Within DFT-PBEsol, CGe3Si in R3m, no. 160 (uniaxially strained by -3% along [0001]) is found to have a lattice constant a of 3.697 Å, a lattice constant c of 44.25 Å, a density of 4.908 g/cm³, a mean distance to the nearest neighbour of 2.148 Å, a shortest distance from Ge to its first shell of neighbours of 1.960 Å and a longest distance from Ge to its first shell of neighbours of 2.394 Å. Al9Sr5 in R-3m, no. 166 (+1% (0001) biaxial strain) was studied in DFT-PBE, where its lattice constant a equals 5.925 Å, its lattice constant c equals 35.57 Å, its density equals 3.137 g/cm³, its mean distance to the nearest neighbour equals 2.981 Å, its shortest distance from Al to its first shell of neighbours equals 2.716 Å and its longest distance from Al to its first shell of neighbours equals 3.467 Å. As measured, unstrained Al9Sr5 (R-3m) has a = 5.881, c = 35.71 Å (diffraction).